Task: estimate the r2SCAN result for YNiPdGe2 (space group I-4m2).
Answer: volume per atom 17 Å³ per atom

Q: What does r2SCAN give for tetragonal Sc2ZrRu3 (space group P4/mmm, no. 123)?
A: The volume per atom is 17 Å³ per atom.

Task: estimate the r2SCAN+rVV10 result for orthorhombic Ba2MnSe4 (space group Pnma, no. 62).
Answer: volume per atom 29 Å³ per atom

Task: estimate the r2SCAN result for monoclinic Ag2GaS3 (space group Cc, no. 9).
Answer: volume per atom 22 Å³ per atom

Q: What does r2SCAN+U give for triclinic Sr3Ca5Co4Fe4O24 (space group P1, no. 1)?
A: The volume per atom is 11 Å³ per atom.

Task: estimate the r2SCAN result for CoPt3 (space group Imm2).
Answer: volume per atom 15 Å³ per atom
Experimentally, CoPt3 (Pm-3m) has a volume of 14.06 Å³/atom (diffraction).

Q: What does r2SCAN give for tetragonal Y3Cu4P4O2 (space group I4/mmm, no. 139)?
A: The volume per atom is 15 Å³ per atom.

Q: What does r2SCAN give for Sc3S4 (space group Cmmm)?
A: The volume per atom is 20 Å³ per atom.